Simulation summary

AgCuIn2Ni2 (space group Amm2) / PBEsol+DMFT / calculated Eg: 0.00 eV
Li2EuGeS4 (space group I-42m), (100) surface, 6.5 Å film / HSE06 / calculated Eg: 2.33 eV [observed: bulk Li2EuGeS4 (tetragonal, I-42m): band gap 2.54 eV]
CGaMo2 (space group R3m) / HSE12 / calculated Eg: 0.00 eV [observed: CGaMo2 (P63/mmc): band gap 0 eV (a metal, no gap)]
(100) FeTa6V surface (space group I4/mmm), 6.7 Å film / HSE06 / calculated Eg: 0.00 eV
In4P3Sb (space group P-43m) / PBEsol / calculated Eg: 0.00 eV
(100) AlNi4Zn surface (space group C2/m), 3.8 Å film / r2SCAN / calculated Eg: 0.00 eV
B2BaIrRh (space group I-4m2) / HSE06 / calculated Eg: 0.00 eV
Cu2Hf (space group P6/mmm) / r2SCAN+rVV10 / calculated Eg: 0.00 eV
CdGa2O6Sn (space group C2/c) / r2SCAN-L / calculated Eg: 1.87 eV
ZrSe2 (space group P63mc), sheet, 3 layers / HSE06+D3 / calculated Eg: 1.09 eV [observed: ZrSe2 (P-3m1): band gap 1.1 eV (film, doped, 1 layer, 300 K, ARPES)]
GaInSe3 (space group P2_1/m), nanosheet, 4 layers / HSE12 / calculated Eg: 2.06 eV
(110) BeCN2 surface (space group I-42d), 10.9 Å film / PBEsol / calculated Eg: 4.17 eV